Simulation summary

crystal & symmetry & case & lab value & theory & remark & result \\
\hline
Bi1 S3 Sb1 & - & free-standing 2D crystal & - & PBE+D3 & - & ionization energy 6.06 eV \\
YAlN2 & P3m1 & - & - & r²SCAN & - & formation energy -1.43 eV/atom \\
C5 Cr2 Hf2 Nb1 & R3m & spins alternating (10-10) planes & - & PBE & doubtful & density of states within about 0.4 eV of the Fermi energy 0.594 states/eV per atom; largest local spin magnetic moment μ$_{spin}$ 0.018 μB; E − E(FM start) 134.4 meV per Cr atom \\
Hg2Nb2O7 & Fd-3m & +1% biaxial strain in the (001) plane & - & r2SCAN+SOC & - & E$_{strained}$ − E$_{unstrained}$ 2.112 meV atom⁻¹; average in-plane stress (σ$_{xx}$ + σ$_{yy}$)/2 (tensile > 0) 2.552 GPa \\
GeMoTe3 & - & sheet & - & PBEsol & doubtful & net magnetic moment μ 0.00 μB per atom \\
wittichenite Cu$_3$BiS$_3$ & - & - & - & PBE & - & hole conductivity effective mass (directional harmonic mean) 0.742 m_0 \\
Cu1 Fe1 O7 V2 & C2 & +2.4% biaxial strain in the (010) plane, other dimensions held & - & PBEsol & - & density of states within about 0.4 eV of the Fermi energy 0.458 states/eV per atom; spin polarisation in the vicinity of the Fermi level -61.80 %; largest local spin magnetic moment μ$_{spin}$ 3.817 μB; E$_{strained}$ − E$_{unstrained}$ 9.858 meV atom⁻¹; average in-plane stress (σ$_{xx}$ + σ$_{yy}$)/2 (tensile > 0) 5.846 GPa \\
Mo1 S6 Se2 W3 & Imm2 & +1% biaxial strain in the (010) plane & - & PBE+D3(BJ) & - & maximum distance from S to its first-shell neighbors 2.419 Å; lattice strain perpendicular to the (010) planes -0.334 % \\
Cd1 Ge8 Ni1 & C222 & - & - & LDA & - & calculated band gap E$_g$ 0.00 eV \\
X1-Lu$_2$SiO$_5$ & - & -0.75% biaxial strain in the (001) plane & Lu2SiO5 (P21/c): a = 8.987, b = 6.706, c = 6.595 Å (X-ray diffraction, on the paper's own axes); unstrained Lu2SiO5 (C2/c): density = 7.35 g/cm³ (single crystal) & PBE & - & a 9.056 Å; lattice parameter b 6.547 Å; unit-cell edge length c 6.727 Å; theoretical density 7.735 g/cm^3; mean NN distance 1.843 Å; d$_{min}$(Si–first shell) 1.627 Å \\
ordered Li$_3$P$_{0.5}$As$_{0.5}$ & P$\bar{6}$m2 & +4.5% biaxial strain in the (10-10) plane & - & PBEsol & - & calculated band gap E$_g$ 0.57 eV \\
Hf3 S5 Se3 Zr1 & Pm & +3% uniaxial strain along [100] & - & PET-OMAD-S+D3(BJ) (machine-learned potential) & - & E$_{strained}$ − E$_{unstrained}$ 6.689 meV atom⁻¹; uniaxial stress σ (positive in tension) 3.404 GPa \\